First-principles data

When the (110) surface of aluminum antimonide is calculated with band alignment in G0W0 (on r2SCAN's bands), the ionisation energy by G0W0 at the most stable face is 5.70 eV. As measured, it has an ionisation energy of 5.22 eV ((110) face).

We ran band alignment in G0W0 (on r2SCAN's bands) on the (107) surface of Sr4Ba3O7 (#71) and found that its ionisation energy by G0W0 at the most stable face is 4.66 eV and its electron affinity by G0W0 is 0.18 eV.

When the (0001) surface of AlGeSe (#166) is calculated with band alignment in G0W0 (on r2SCAN's bands), the ionisation energy by G0W0 at the most stable face is 5.18 eV.

We ran band alignment in G0W0 (on r2SCAN's bands) on the (10-11) surface of Ca2BaI6 (#162) and found that its ionisation energy by G0W0 at the most stable face is 8.27 eV and its electron affinity by G0W0 at the most stable face is 1.98 eV.

When the (010) surface of MgHg2Se3 (Imm2) is calculated with band alignment in G0W0 (on r2SCAN's bands), the ionisation energy by G0W0 at the most stable face is 6.82 eV and the electron affinity by G0W0 is 5.73 eV.

When the (10-1) surface of β-dicalcium silicate is calculated with band alignment in G0W0 (on r2SCAN's bands) (remark: about 1.2 eV less on a face of like energy), the ionisation energy by G0W0 at the most stable face is 7.93 eV and the electron affinity by G0W0 at the most stable face is -0.02 eV.

When the (01-11) surface of V2ScCs3O8 (#164) is calculated with band alignment in G0W0 (on r2SCAN's bands) (remark: a learned potential puts a cut that couldn't be used 0.10 J/m² lower), the ionisation energy by G0W0 at the most stable face is 6.38 eV and the electron affinity by G0W0 at the most stable face is 0.85 eV.

When the (10-2) surface of sodium hexafluoroindate (#14) is calculated with band alignment in G0W0 (on r2SCAN's bands) (remark: about 1.1 eV more on a face of like energy), the ionisation energy by G0W0 at the most stable face is 10.90 eV and the electron affinity by G0W0 is 0.66 eV.

When the (100) surface of Ca3Ti2O7 (Cmc21) is calculated with band alignment in G0W0 (on r2SCAN's bands), the ionisation energy by G0W0 at the most stable face is 5.60 eV and the electron affinity by G0W0 is 1.13 eV.

We ran band alignment in G0W0 (on r2SCAN's bands) on the (0001) surface of strontium orthoborate (#167) and found that its ionisation energy by G0W0 at the most stable face is 6.87 eV and its electron affinity by G0W0 is -0.64 eV.

We ran band alignment in G0W0 (on r2SCAN's bands) on the (110) surface of GaCsS3 (#14) (remark: about 0.7 eV more on a face of like energy) and found that its ionisation energy by G0W0 at the most stable face is 5.95 eV and its electron affinity by G0W0 is 1.33 eV.

We ran G0W0 from r2SCAN, with the vacuum from r2SCAN on the (100) surface of GaScO3 (#12) and found that its ionisation energy by G0W0 at the most stable face is 8.01 eV and its electron affinity by G0W0 at the most stable face is 1.96 eV.

When the (10-2) surface of Al2Te4O11 (#14) is calculated with band alignment in G0W0 (on r2SCAN's bands), the ionisation energy by G0W0 at the most stable face is 6.94 eV and the electron affinity by G0W0 is 2.14 eV.

We ran band alignment in G0W0 (on r2SCAN's bands) on the (20-1) surface of Ca2Cl3F (C2/m) and found that its ionisation energy by G0W0 at the most stable face is 9.80 eV and its electron affinity by G0W0 at the most stable face is 1.43 eV.

We ran band alignment in G0W0 (on r2SCAN's bands) on the (100) surface of DyVO4 (I41/amd) (remark: 4f levels left out) and found that its ionisation energy by G0W0 at the most stable face is 9.09 eV and its electron affinity by G0W0 at the most stable face is 3.88 eV.

We ran band alignment in G0W0 (on r2SCAN's bands) on the (100) surface of silver hexafluorophosphate (#225) (remark: about 0.5 eV less on a face of like energy; the crystal distorts in a learned potential) and found that its ionisation energy by G0W0 at the most stable face is 10.50 eV and its electron affinity by G0W0 at the most stable face is 2.32 eV.